DFT results

| crystal | symmetry | system | measured | theory | result |
|---|---|---|---|---|---|
| HfTa2O6F2 | Cmm2 | - | - | DFT-HSE06 | calculated minimum direct energy gap 5.19 eV |
| ZrSe2S | P21/m | - | - | r2SCAN+rVV10 | ρ$_{calc}$ 5.13 g/cm³; energy relative to competing phases -22 meV per atom; cohesive energy E$_c$ 4.95 eV atom⁻¹ |
| Na$_2$S$_3$Ti | C2/m | - | - | DFT-r2SCAN | high-frequency dielectric constant ε$_∞$ (r2SCAN) 7.42 |
| Co$_3$Hf | Fm$\bar{3}$m | - | Co3Hf (C15, Fd-3m): saturation moment per atom 0.09 μB | DFT-r2SCAN | site magnetic moment (max.) 2.03 μB; magnetization 0.93 T; modulus of the electron spin polarization P(E$_F$) 56 %; energy of the lowest non-ferromagnetic order relative to the ferromagnetic state 49 meV per magnetic atom |
| FFeH$_2$O$_2$ | P1 | - | - | DFT-r2SCAN | degree of spin polarisation of a current flowing in the best direction 0.0 %; maximal altermagnetic spin-splitting energy 0.00 eV; average altermagnetic spin splitting 0.000 eV; energy of the lowest non-altermagnetic order relative to the lowest altermagnetic order 0.0 meV per magnetic atom |
| KN$_3$ | P4/mmm | - | KN3 (I4/mcm): volume 16.62 Å³/atom (diffraction) | DFT-PBEsol | cell volume per atom 17.1 Å³ per atom |
| Co$_2$Fe$_2$HfMnO$_8$ | C2/m | - | - | r2SCAN+U | net magnetization 0.64 μB/atom |
| Mn3Cr2O8 | C2/m | - | - | DFT-r2SCAN | enthalpy of formation -2.10 eV atom⁻¹ |
| BaMgSe$_5$Sr$_3$ | R3m | - | - | DFT-r2SCAN | enthalpy of formation -2.14 eV atom⁻¹ |
| Au$_5$InY$_2$ | R$\bar{3}$m | - | - | DFT-r2SCAN | net magnetization 0.00 μB/atom |
| SrSm2BeO5 | Ama2 | - | - | DFT-r2SCAN | ρ$_{calc}$ 7.17 g/cm³; energy relative to competing phases 41 meV per atom |
| MnReV | I4mm | - | - | DFT-r2SCAN | cell volume per atom 13.6 Å³ per atom |
| As$_2$BaCu$_2$Fe | Cmcm | transition: Néel | - | PBE force theorem | Curie-Weiss temperature Θ$_{CW}$ from force-theorem exchange parameters -886 K; magnon bandwidth from the magnetic force theorem 248 meV; magnon speed v$_m$ (force theorem) 91.6 km/s |
| Sr4MnO5 | Pmn21 | - | - | DFT-r2SCAN | calculated E$_{gap}$ 1.21 eV |
| Br$_3$CsSn | Pbam | - | - | r2SCAN+rVV10 | net magnetization 0.00 μB/atom |
| Er7Ir2Po2 | Imm2 | - | - | DFT-r2SCAN | enthalpy of formation -0.92 eV atom⁻¹ |
| KCoS2 | I-4m2 | - | - | r2SCAN+rVV10 | enthalpy of formation -0.77 eV atom⁻¹ |
| B$_4$CTi$_2$V | P3m1 | - | - | DFT-r2SCAN | ρ$_{calc}$ 4.78 g/cm³; energy relative to competing phases 141 meV per atom; cohesive energy E$_c$ 6.65 eV atom⁻¹; DOS at the Fermi level 0.31 per eV per atom |
| Li2Pt | P6/mmm | - | - | DFT-r2SCAN | net magnetization 0.00 μB/atom |
| AgF$_4$MoO$_2$ | P$\bar{1}$ | - | - | r2SCAN+U | ρ$_{calc}$ 4.42 g/cm³; energy relative to competing phases 2 meV per atom |
| Ruddlesden–Popper Li$_2$O$_7$SrTa$_2$ | I4/mmm | - | band gap 3.9 eV (powder, diffuse reflectance) | r2SCAN+rVV10 | calculated E$_{gap}$ 2.70 eV |
| BaCa$_4$Li$_{12}$ | P$\bar{6}$m2 | - | - | DFT-r2SCAN | cell volume per atom 29.7 Å³ per atom |
| AgF$_2$ | Cmce | - | AgF2 (orthorhombic, Pbca): density 5.942 g/cm³ | DFT-r2SCAN | ρ$_{calc}$ 5.79 g/cm³; energy relative to competing phases -63 meV per atom; cohesive energy E$_c$ 2.87 eV atom⁻¹ |
| As$_2$BaCu$_2$ | I4/mmm | - | - | DFT-r2SCAN | α²F-weighted log-average phonon energy from r2SCAN 6.3 meV; λ$_L$ (clean limit, r2SCAN) 66 nm; ξ$_0$ (clean limit, r2SCAN) 64 nm; relative width of the superconducting gap distribution on the Fermi surface (r2SCAN functional) 85 %; twice the first moment of the Eliashberg function α²F(ω) in r2SCAN 115 meV² |
| ClCu$_6$IrO$_8$ | Fm$\bar{3}$m | - | - | DFT-r2SCAN | net magnetization 0.00 μB/atom |
| Eu2O2Br | C2/m | - | - | DFT-PBE | net magnetization 2.60 μB/atom |
| Rh2B | Pnma | - | - | DFT-r2SCAN | cell volume per atom 11.5 Å³ per atom |
| Al$_2$MgS$_4$ | P3m1 | no spin | - | DFT-r2SCAN | enthalpy of formation -1.36 eV atom⁻¹ |
| Li2LuScO4 | P2/c | - | - | DFT-r2SCAN | cell volume per atom 10.9 Å³ per atom |
| IrNV$_2$ | P6$_3$/mmc | - | - | DFT-r2SCAN | ρ$_{calc}$ 11.41 g/cm³; energy relative to competing phases 41 meV per atom; cohesive energy E$_c$ 6.25 eV atom⁻¹; DOS at the Fermi level 0.52 per eV per atom |
| BrCoI$_5$Th | C2/m | - | - | r2SCAN+U | ρ$_{calc}$ 4.50 g/cm³; energy relative to competing phases 34 meV per atom |
| BIr | P6$_3$/mmc | - | - | DFT-r2SCAN | ρ$_{calc}$ 15.40 g/cm³; energy relative to competing phases 102 meV per atom; cohesive energy E$_c$ 6.82 eV atom⁻¹; DOS at the Fermi level 0.29 per eV per atom |